Calculated properties

Measurements on unstrained CdSe (zincblende, F-43m) find a zone-centre TO phonon of 169 cm⁻¹ (300 K). Within Stillinger-Weber (force field), zinc-blende cadmium(II) selenide [F4̄3m] (biaxial ε∥ = +1.5%, (111) plane) (remark: without LO-TO splitting) is found to have an ω_max(Γ) of 255 cm⁻¹.
As measured, unstrained SiO2 (rutile (stishovite), P42/mnm) has a highest zone-centre phonon of 967 cm⁻¹ (Raman scattering). Within BKS (force field), orthorhombic tridymite (silicon(IV) oxide) [C222₁] (uniaxial strain ∥ [100]: +1.6%, transverse dimensions constant) (remark: without LO-TO splitting) is found to have an ω_max(Γ) of 1270 cm⁻¹.
trigonal scandium indium nitride Sc₂InN₃ [P3̄m1] (under 3 GPa pressure) was studied in PBE (remark: without LO-TO splitting), where its ω_max(Γ) equals 612 cm⁻¹.
orthorhombic barium strontium titanium oxide Ba₂SrTi₃O₉ [Pmm2] ([010] axis strained uniaxially by -1%) was studied in rigid-ion Morse (force field) (remark: doubtful; without LO-TO splitting), where its ω_max(Γ) equals 706 cm⁻¹.
tetragonal LiScO₂ (lithium scandium oxide) [P4₁2₁2] was studied in PBEsol (remark: without LO-TO splitting), where its ω_max(Γ) equals 693 cm⁻¹.
Within r2SCAN, trigonal copper gallium aluminum oxide Cu₂GaAlO₄ [P3̄m1] (remark: without LO-TO splitting) is found to have an ω_max(Γ) of 794 cm⁻¹.
Within PET-MAD-S 1.6 (machine-learned potential), monoclinic zirconium tungsten sulfide ZrWS₄ [Pc] (remark: without LO-TO splitting) is found to have an ω_max(Γ) of 440 cm⁻¹.
Within PBE, GaAl2PAs2 [P3m1] (remark: without LO-TO splitting) is found to have an ω_max(Γ) of 419 cm⁻¹.
Within SevenNet-0 (machine-learned potential), rhombohedral lead zirconium niobium oxide Pb₂ZrNbO₆ [R3m] (remark: without LO-TO splitting) is found to have an ω_max(Γ) of 671 cm⁻¹.
orthorhombic titanium tantalum silicide TiTaSi₂ [Pmm2] was studied in PET-OMat-S (machine-learned potential) (remark: without LO-TO splitting), where its ω_max(Γ) equals 408 cm⁻¹.
tetragonal LiPZr₂O₆ [P4/mmm] was studied in MACE-MPA-0 (machine-learned potential) (remark: without LO-TO splitting), where its ω_max(Γ) equals 763 cm⁻¹.
Within PBE, trigonal scandium yttrium aluminum oxide ScYAl₂O₆ [P3̄m1] (remark: without LO-TO splitting) is found to have an ω_max(Γ) of 792 cm⁻¹.
trigonal In₂AsSb [P3m1] (under 4.5 GPa pressure) was studied in optB88-vdW (remark: without LO-TO splitting), where its ω_max(Γ) equals 217 cm⁻¹.
HfGeO4 [I-4m2] was studied in PBE (remark: without LO-TO splitting), where its ω_max(Γ) equals 725 cm⁻¹.
Within PBE, tetragonal In₃PSb₂ [I4̄m2] (biaxial ε∥ = +1%, (001) plane) (remark: without LO-TO splitting) is found to have an ω_max(Γ) of 255 cm⁻¹.
PbYGaO4 [I4mm] was studied in PBE (remark: without LO-TO splitting), where its ω_max(Γ) equals 609 cm⁻¹.
AgCu2Sn [Amm2] was studied in SevenNet-0 (machine-learned potential) (remark: without LO-TO splitting), where its ω_max(Γ) equals 192 cm⁻¹.
Within CHGNet 0.3.0 (machine-learned potential), trigonal Cd₃S₂Te [P3m1] (-3% biaxial (0001) strain at constant perpendicular cell length) (remark: without LO-TO splitting) is found to have an ω_max(Γ) of 263 cm⁻¹.
hexagonal Mg-Zn compound MgZn [P6̄m2] was studied in LDA (remark: without LO-TO splitting), where its ω_max(Γ) equals 269 cm⁻¹.
When unstrained InGaP2 (alloy, F-43m) is measured, the highest zone-centre phonon is 372 cm⁻¹ (infrared transmission). trigonal indium gallium phosphide InGaP₂ [P3m1] (shear strain of +1.8% between the [11̄00] and [112̄0] directions) was studied in PBEsol (remark: without LO-TO splitting), where its ω_max(Γ) equals 353 cm⁻¹.
Within PBEsol, monoclinic Al₈As₇Sb [Pm] (+2% biaxial (001) strain at constant perpendicular cell length) (remark: without LO-TO splitting) is found to have an ω_max(Γ) of 353 cm⁻¹.
monoclinic In₂B₅P₂Sb₅ [Cm] was studied in PET-OMat-S (machine-learned potential) (remark: without LO-TO splitting), where its ω_max(Γ) equals 645 cm⁻¹.
tetragonal vanadium niobium carbide VNbC₂ [P4/mmm] was studied in PBE (remark: without LO-TO splitting), where its ω_max(Γ) equals 649 cm⁻¹.
rhombohedral In₃GaSbP₃ [R3m] (biaxial ε∥ = -1%, (0001) plane) was studied in PET-OMAD-S (machine-learned potential) (remark: without LO-TO splitting), where its ω_max(Γ) equals 309 cm⁻¹.
β-nickel monoaluminide was studied in r2SCAN (remark: without LO-TO splitting), where its ω_max(Γ) equals 310 cm⁻¹.
Within RPBE, trigonal magnesium zinc oxide MgZnO₂ [P3m1] (biaxial ε∥ = +2.4%, (0001) plane) (remark: without LO-TO splitting) is found to have an ω_max(Γ) of 498 cm⁻¹.
When HfS2 (1T, P-3m1) is measured, the highest zone-centre phonon is 337.4 cm⁻¹ (single crystal, 300 K, Raman scattering). HfS2 [Pa-3] was studied in PBE (remark: without LO-TO splitting), where its ω_max(Γ) equals 344 cm⁻¹.
Within LDA, orthorhombic PbSnNF [Amm2] (remark: doubtful; without LO-TO splitting) is found to have an ω_max(Γ) of 579 cm⁻¹.
Within PBEsol, trigonal copper indium aluminum oxide Cu₂InAlO₄ [P3̄m1] (biaxial ε∥ = -2%, (101̄0) plane) (remark: without LO-TO splitting) is found to have an ω_max(Γ) of 790 cm⁻¹.
Within SevenNet-0 (machine-learned potential), orthorhombic potassium scandium titanium oxide KScTi₂O₆ [Pmm2] (remark: without LO-TO splitting) is found to have an ω_max(Γ) of 767 cm⁻¹.
Within Tersoff (force field), a sheet of BN (+2% biaxial strain in its plane) (remark: without LO-TO splitting) is found to have an ω_max(Γ) of 1544 cm⁻¹.
ScInN2 [Pmmn] was studied in PET-MAD-S 1.6 (machine-learned potential) (remark: without LO-TO splitting), where its ω_max(Γ) equals 594 cm⁻¹.